DFT results

With rVV10, we obtain for Pt2SOTe2 (Cm, #8) a theoretical band gap of 0.0 eV.

Calculations on CdMgS2 (R-3m, #166) with PBEsol yield an average volume per atom of 24 Å³ per atom.

Calculations on Ga2ScY (Amm2, #38) with SevenNet-0 (machine-learned potential) yield a Voigt–Reuss–Hill shear modulus of 15.84 GPa, an aggregate Young's modulus Y (VRH) of 44.02 GPa, a Poisson's ratio ν_H in the Hill approximation of 0.390, a polycrystalline P-wave velocity of 4.144 km/s, a polycrystalline transverse sound velocity of 1.760 km/s and a Debye temperature Θ_D from the average sound velocity of 210.8 K.

Calculations on MgSc2GeO6 (R-3) with r2SCAN yield a lowest optical-branch frequency at the BZ center (negative for an imaginary mode) of 227.6 cm-1, an average lattice thermal conductivity at 300 K of 11.04 W/mK, a lattice thermal conductivity perpendicular to the c axis at 300 K of 11.77 W/mK, a lattice contribution to the c-axis thermal conductivity at 300 K of 9.579 W/mK and a Tr(κ_L)/3 at 300 K with zero isotopic mass variance of 11.12 W/mK.

Measurements on NbZn3 (Pm-3m) find a volume of 15.22 Å³/atom (diffraction). Calculations on L12 NbZn3 (Pm-3m) with PET-OMAD-S (machine-learned potential) yield an average volume per atom of 15 Å³ per atom.

With HSEsol+SOC, we obtain for Y2Mg (P4/mmm, #123) a N(E) within ~0.2 eV of E_F of 1.043 states/eV per atom.

Calculations on Pt2CsFr3H4 (Amm2, #38) with r2SCAN (remark: without LO-TO splitting) yield a maximum zone-center phonon frequency (no LO-TO splitting) of 1983 cm-1.

With HSE06, we obtain for CaLiAs (P-6m2, #187) a theoretical band gap of 0.8 eV.

With LDA, we obtain for Ag4AlTa (F-43m, #216) a N(E) within ~0.2 eV of E_F of 1.129 states/eV per atom.

Calculations on CuCd2Pt3 (P-3m1, #164) with MACE-MPA-0 (machine-learned potential) yield an average volume per atom of 16 Å³ per atom.

Calculations on Tl2AgAsTe2 (I-4m2, #119) with PBEsol yield a compression modulus of 42 GPa.

Calculations on TiPdAuIn (F-43m) with r2SCAN yield a N(E) within ~0.2 eV of E_F of 0.566 states/eV per atom, a mean Fermi velocity ⟨v_F⟩ of 4.442 10⁵ m/s, a direction-averaged Drude plasma frequency of 4.318 eV and a ρ_0λ averaged over transport directions of 12.95 10⁻¹⁶ Ω m².

Calculations on AsSBr (P-1, #2) (pressure: 4 GPa) with rVV10 (remark: without LO-TO splitting) yield a maximum zone-center phonon frequency (no LO-TO splitting) of 318 cm-1.

Calculations on AgCs3O (P63/mmc, #194) with r2SCAN (remark: doubtful: two programs disagree under PBEsol) yield a hole effective mass m_h* harmonically averaged over directions of 2.682 mₑ.

Calculations on Cd2Si2P3As (C2) with evGW0@r²SCAN yield a theoretical minimum vertical band gap of 1.871 eV.

Calculations on Al4Ga3P3As4 (R3m, #160) (constrained to the In3Al4P3As4 lattice) with r2SCAN yield an average nearest-neighbour interatomic distance of 2.480 Å and a mean bond length between the Ga site and its 4 nearest neighbours of 2.499 Å.

Calculations on BiSnInAu3 (R3, #146) with TM yield a N(E) within ~0.2 eV of E_F of 0.425 states/eV per atom.

Calculations on CoAlSi (P21/m) with MS-B86bl (remark: doubtful: it includes the strain energy of another functional's geometry) yield a ΔE_f of -0.4 eV atom⁻¹.

With rev-vdW-DF2, we obtain for Al2Fe7 (P-3m1, #164) (pressure: 9 GPa) a net spin moment of 1.5 Bohr magnetons per atom.

With HSE06, we obtain for GaLa2MgN (P4/mmm, #123) a N(E) within ~0.4 eV of E_F of 0.281 states/eV per atom and a maximum phonon frequency at Γ (simulation cell) of 451.3 cm-1.

Calculations on HgMg2S3 (Cm) with GAM yield an average volume per atom of 25 Å³ per atom.

Calculations on Ag2CdSnSe2S2 (Pm) with HISS yield an electron effective mass m* of 0.16 mₑ.

Experiment gives LiH2N (I-4) a formation enthalpy of -179.5 kJ/mol (single crystal, 298 K). With SevenNet-l3i5+D3(BJ) (machine-learned potential), we obtain for LiH2N (P-421m, #113) a ΔE_f of -0.6 eV atom⁻¹.

Calculations on NbTiSi (I4/mmm) with optB88-vdW yield a N(E) within ~0.2 eV of E_F of 0.671 states/eV per atom.

Calculations on CsIn2 (Imma) with PBEsol yield an average volume per atom of 35 Å³ per atom.

Calculations on Sn2PtS5Se (P3m1) with optB88-vdW yield an average volume per atom of 22 Å³ per atom.

With LDA, we obtain for BiInO4 (Cmmm, #65) an average volume per atom of 13 Å³ per atom.

With r2SCAN, we obtain for Au6Rb2Se3S (Cm, #8) a theoretical minimum vertical band gap of 1.965 eV.

With MACE-MPA-0 (machine-learned potential), we obtain for Sc4Co (I4/m) a Voigt–Reuss–Hill shear modulus of 20.84 GPa, an aggregate Young's modulus Y (VRH) of 55.65 GPa, a C11 of 80.58 GPa, a C12 of 43.97 GPa, a C13 of 38.77 GPa and a C33 of 102.9 GPa.

With PET-OMat-S (machine-learned potential), we obtain for Al4Cu2PtIr (P3m1, #156) a compression modulus of 145 GPa.

With MACE-MPA-0 (machine-learned potential), we obtain for ZrNbSn (I4/mmm) a compression modulus of 137 GPa.

In experiments on BaF2 (Fm-3m), the smallest direct gap is 11.0 eV (far-UV reflectance). Calculations on cubic barium fluoride (Fm-3m, #225) with PBEsol yield a theoretical minimum vertical band gap of 6.847 eV.